Simulation summary

r2SCAN+U predicts that triclinic Ta2V4O9 in P-1 has an average volume per atom of 11.5 Å³/atom.
DFT (PBEsol) gives orthorhombic Au5Si3 in Imm2 an average volume per atom of 17.2 Å³/atom.
DFT (r2SCAN) gives trigonal Pt2In2As in P3m1 an average volume per atom of 20.2 Å³/atom.
r2SCAN+rVV10 predicts that hexagonal SiP (silicon phosphide) in P-6c2 has an average volume per atom of 21.3 Å³/atom. In the lab, SiP (Cmc21) shows a volume of 20.64 Å³/atom (293 K, diffraction).
DFT (r2SCAN) gives orthorhombic Cr3Al2Ge4 in Fdd2 an average volume per atom of 14.5 Å³/atom.
r2SCAN+rVV10 gives rhombohedral Na3Te2Br in R-3c an average volume per atom of 30.6 Å³/atom.
r2SCAN+U predicts that cubic Hg2Ni3WO8 in P4_332 has an average volume per atom of 12.3 Å³/atom.
r2SCAN+U gives monoclinic Ag2Ni4Mn3Fe(PO4)6 in C2 an average volume per atom of 10.8 Å³/atom.
r2SCANh predicts that CuSiAsS in R3m has an average volume per atom of 19.0 Å³/atom.
DFT (r2SCAN) predicts that Ni3In2Ga in P-6m2 has an average volume per atom of 15.9 Å³/atom.
DFT (r2SCAN) gives trigonal PbBe15O16 in P3 an average volume per atom of 7.9 Å³/atom.
DFT (r2SCAN) predicts that Cu2Hg3SiS6 in P212121 has an average volume per atom of 21.8 Å³/atom.
HSEsol predicts that CsCuZnTiS4 in P2 has an average volume per atom of 27.8 Å³/atom.
r2SCAN+rVV10 gives rhombohedral CoAl3O6 in R3 an average volume per atom of 8.5 Å³/atom.
r2SCAN+rVV10 gives monoclinic AgCuHgZnBr6 in C2 an average volume per atom of 28.5 Å³/atom.
DFT (r2SCAN) gives Zr6Ti2Re in R-3 an average volume per atom of 21.1 Å³/atom.
r2SCAN+rVV10 gives monoclinic NaAgGaAlO4 in P2/m an average volume per atom of 10.6 Å³/atom.
DFT (r2SCAN) gives Sn2GeRuS4 in P1 an average volume per atom of 21.6 Å³/atom.
DFT (r2SCAN) gives Zr3Zn in P4/mmm an average volume per atom of 21.1 Å³/atom.
DFT (r2SCAN) gives monoclinic KCa3Al3Ge3O14 in Cm an average volume per atom of 13.4 Å³/atom.
DFT (r2SCAN) predicts that trigonal Rb2Mo2O7 (rubidium dimolybdate) in P-3m1 has an average volume per atom of 23.9 Å³/atom. When Rb2Mo2O7 (Ama2) is measured, the volume is 17.76 Å³/atom (293 K, diffraction).
r2SCAN+rVV10 predicts that HgGeS in Pmn21 has an average volume per atom of 24.5 Å³/atom.
DFT (r2SCAN) gives hexagonal Pt13Ag3 in P-6m2 an average volume per atom of 15.6 Å³/atom.
DFT (r2SCAN) gives MgWMo2N6 in R3m an average volume per atom of 9.5 Å³/atom.